First-principles data

CuAl₇ (space group #2) | DFT (r2SCAN) | intrinsic resistivity at 300 K 5.0 μΩ-cm
ScZrRuCu (space group F-43m) | DFT (PBEsol) | intrinsic resistivity at 300 K 22.0 μΩ-cm
Sc₂ZrSe₄ (space group #65) | DFT (r2SCAN) | intrinsic resistivity at 300 K 62.4 μΩ-cm
BaSrIrGa (space group #160) | DFT (PBEsol) (remark: doubtful) | intrinsic resistivity at 300 K 94.1 μΩ-cm
YAlSi (space group #187) | DFT (r2SCAN) (remark: doubtful) | intrinsic resistivity at 300 K 28.6 μΩ-cm
WMoRu₃Ag₃ (space group #38), using the WMoRu₃Ir₃ cell parameters | DFT (r2SCAN) | intrinsic resistivity at 300 K 34.9 μΩ-cm
TaZnAl₂ (space group #139) | DFT (r2SCAN) | intrinsic resistivity at 300 K 16.6 μΩ-cm
Zn₅AgSi (space group #123) | DFT (PBEsol) | intrinsic resistivity at 300 K 10.7 μΩ-cm
NbTa₂Mo (space group #225) | DFT (PBEsol) | intrinsic resistivity at 300 K 9.7 μΩ-cm
NbPd2Al3 (space group P4/mmm) | DFT (PBEsol) | intrinsic resistivity at 300 K 18.7 μΩ-cm
tetragonal diplatinum silicide | DFT (PBEsol) | intrinsic resistivity at 300 K 4.2 μΩ-cm; vs expt.: Pt2Si (I4/mmm): resistivity 35.2 μΩ cm (film, 295 K, four-point probe)
Ru3Ni (space group Pmm2) | DFT (r2SCAN) | intrinsic resistivity at 300 K 15.4 μΩ-cm
Sc₄ZrO₄ (space group #87), using the Sc₄ZrN₄ cell parameters | DFT (PBEsol) | intrinsic resistivity at 300 K 47.0 μΩ-cm
Pt₂CuAu (space group #139) | DFT (PBEsol) | intrinsic resistivity at 300 K 10.4 μΩ-cm
Ti₄AuAsN₂ (space group #187) | DFT (PBEsol) | intrinsic resistivity at 300 K 38.7 μΩ-cm
GaAlNAs (space group #17) | DFT (r2SCAN) (remark: doubtful) | intrinsic resistivity at 300 K 80.2 μΩ-cm
Mg₃ZrRh₄ (space group #123) | DFT (PBEsol) | intrinsic resistivity at 300 K 6.6 μΩ-cm
Y₂CuGa (space group #225) | DFT (r2SCAN) (remark: doubtful: two programs disagree under PBEsol) | intrinsic resistivity at 300 K 64.0 μΩ-cm
LaIrAl₆ (space group #123) | DFT (PBEsol) | intrinsic resistivity at 300 K 18.3 μΩ-cm
Y₂In₂Se (space group #166) | DFT (PBEsol) | intrinsic resistivity at 300 K 34.9 μΩ-cm
Ca₂RhNi₂ (space group #71) | DFT (PBEsol) | intrinsic resistivity at 300 K 13.5 μΩ-cm
BaNi₂Si (space group #59) | DFT (r2SCAN) | intrinsic resistivity at 300 K 18.5 μΩ-cm
BaScPd₂Ga₂ (space group #164), using the BaYPd₂Ga₂ cell parameters | DFT (PBEsol) | intrinsic resistivity at 300 K 51.2 μΩ-cm
RuIr3O8 (space group R-3) | DFT (r2SCAN) | intrinsic resistivity at 300 K 22.4 μΩ-cm